{"compound": "trigonal Ga2NP", "space_group": "P3m1, trigonal", "system": "biaxial ε_∥ = -3.6%, (0001) plane", "method": "PBEsol", "DOS near E_F (about ±0.2 eV) [states/eV per atom]": 0.093, "energy relative to the unstrained structure [meV per atom]": 31.55, "mean in-plane stress (negative in compression) [GPa]": -9.422}
{"compound": "monoclinic AuHgPbP2", "space_group": "Cm, monoclinic", "system": "-3.6% [001] uniaxial strain, lateral dimensions fixed", "method": "PBEsol", "⟨d_NN⟩ [Å]": 2.458, "shortest center-to-vertex distance in the Pb coordination polyhedron [Å]": 2.879, "longest Pb–X distance (X = first-shell neighbor) [Å]": 3.659}
{"compound": "rhombohedral NaNCO", "space_group": "R3m, rhombohedral", "method": "PBEsol", "calculated energy gap [eV]": 4.39}
{"compound": "hexagonal Co5Pd2SiGe3", "space_group": "P-6m2, hexagonal", "system": "under 6 GPa", "method": "PBEsol", "calculated energy gap [eV]": 0.00}
{"compound": "rhombohedral AuAlAsBr", "space_group": "R3m, rhombohedral", "method": "SevenNet-0 (machine-learned potential)", "lowest optical phonon frequency at Γ (imaginary shown as negative) [1/cm]": -42.64}
{"compound": "hexagonal CoSi", "space_group": "P63/mmc, hexagonal", "observed": "CoSi (P213): formation enthalpy -0.52 eV/atom (298 K)", "method": "SevenNet-l3i5 (machine-learned potential)", "enthalpy of formation [eV atom⁻¹]": -0.34}
{"compound": "cubic CoPb2TeO6", "space_group": "Fm-3m, cubic", "observed": "volume 12.82 Å³/atom (diffraction)", "method": "PBE", "remark": "not the ground state", "volume [Å3/atom]": 13.3}
{"compound": "MgCu2-type SrAl2", "method": "PBEsol", "enthalpy of formation [eV atom⁻¹]": -0.28}
{"compound": "trigonal ScAlN2", "space_group": "P3m1, trigonal", "method": "SevenNet-l3i5+D3(BJ) (machine-learned potential)", "volume [Å3/atom]": 12.3}
{"compound": "tetragonal Sr2TiSnO6", "space_group": "P4/mmm, tetragonal", "system": "under 4 GPa", "method": "PBEsol", "unit cell dimension a [Å]": 5.576, "lattice parameter c [Å]": 3.960, "D_calc [g/cm^3]": 5.904, "⟨d_NN⟩ [Å]": 2.112}
{"compound": "orthorhombic CdHgSTe", "space_group": "Pmm2, orthorhombic", "method": "PET-OMAD-S (machine-learned potential)", "K_0 [GPa]": 48}
{"compound": "Sn2GeSi3N8", "space_group": "Pm", "system": "-1.2% uniaxial strain along [001]", "method": "r²SCAN", "unit cell dimension a [Å]": 7.896, "b lattice parameter [Å]": 3.099, "lattice parameter c [Å]": 7.861, "D_calc [g/cm^3]": 4.878, "⟨d_NN⟩ [Å]": 1.807, "shortest center-to-vertex distance in the N coordination polyhedron [Å]": 1.729}
{"compound": "hexagonal HfSiN2", "space_group": "P-6m2, hexagonal", "method": "PET-OMat-S (machine-learned potential)", "volume [Å3/atom]": 10.2}
{"compound": "tetragonal ScNbC2", "space_group": "P4/mmm, tetragonal", "method": "r²SCAN", "enthalpy of formation [eV atom⁻¹]": -0.76}
{"compound": "orthorhombic MoAg", "space_group": "Cmmm, orthorhombic", "system": "uniaxial strain ε = +1.2% along [100]", "method": "r²SCAN", "DOS near E_F (about ±0.2 eV) [states/eV per atom]": 0.645, "Fermi-surface average of v_F [10⁵ m/s]": 6.121}
{"compound": "tetragonal SiS2", "space_group": "I-42d, tetragonal", "method": "HSEsol", "calculated lowest direct bandgap [eV]": 4.010}
{"compound": "trigonal AgLiCu2Te2", "space_group": "P-3m1, trigonal", "method": "WC", "enthalpy of formation [eV atom⁻¹]": -0.14}
{"compound": "monoclinic VCl2", "space_group": "C2/m, monoclinic", "system": "biaxial ε_∥ = -3%, (001) plane", "method": "LDA", "maximum atom-resolved spin moment [μ_B]": 2.783}
{"compound": "orthorhombic MgZnF4", "space_group": "Cmmm, orthorhombic", "method": "LDA", "K_0 [GPa]": 116}
{"compound": "monoclinic SnGe4Te5", "space_group": "Cm, monoclinic", "method": "MACE-MPA-0 (machine-learned potential)", "lowest optical phonon frequency at Γ (imaginary shown as negative) [1/cm]": 40.32}
{"compound": "zinc-blende SiGe", "space_group": "F-43m, cubic", "system": "under 4 GPa", "method": "PW91", "volume [Å3/atom]": 21.4}
{"compound": "rhombohedral Na2FeC2O6", "space_group": "R-3, rhombohedral", "method": "PBE+U", "maximum atom-resolved spin moment [μ_B]": 3.760}
{"compound": "ScGaN2", "space_group": "R3m", "method": "PBE", "volume [Å3/atom]": 13.3}
{"compound": "monoclinic Ti2SiTe6", "space_group": "C2/m, monoclinic", "system": "biaxial ε_∥ = -2%, (001) plane", "method": "PBE+D3(BJ)", "remark": "doubtful", "energy relative to the unstrained structure [meV per atom]": 6.878}
{"compound": "orthorhombic Pt3NiCu8", "space_group": "Pmmm, orthorhombic", "system": "uniaxial strain ε = -0.75% along [100]", "method": "PBEsol", "volume [Å3/atom]": 12.3}
{"compound": "trigonal Pd4Au3Ag2In3", "space_group": "P-3m1, trigonal", "system": "under 9 GPa", "method": "PET-OMat-S (machine-learned potential)", "volume [Å3/atom]": 16.6}
{"compound": "Sc8AlInN10", "space_group": "P-1", "method": "HSE06", "calculated lowest direct bandgap [eV]": 2.169}
{"compound": "tetragonal NiAuMg2", "space_group": "P4/mmm, tetragonal", "system": "biaxial ε_∥ = +1%, (110) plane", "method": "PET-OMAD-S (machine-learned potential)", "remark": "doubtful: it relaxed to a cell whose proportions differ from the given one's by over 8%", "energy relative to the unstrained structure [meV per atom]": 0.679, "mean in-plane stress (negative in compression) [GPa]": 0.737}
{"compound": "tetragonal ZnPb3O4", "space_group": "P4mm, tetragonal", "system": "uniaxial strain ε = +1% along [100]", "method": "r2SCAN+rVV10", "electron band mass [m_0]": 0.45}
{"compound": "TiMoAl4", "space_group": "Amm2", "system": "-2% biaxial strain in the (010) plane", "method": "EAM (force field)", "remark": "doubtful: it relaxed to a cell whose proportions differ from the given one's by over 8%", "volume [Å3/atom]": 16.9}
{"compound": "Ti3MoAl8", "space_group": "Amm2", "method": "PBEsol", "enthalpy of formation [eV atom⁻¹]": -0.37}
{"compound": "BaTi2V2O9", "space_group": "Pmmn", "method": "PBE+U", "enthalpy of formation [eV atom⁻¹]": -3.05}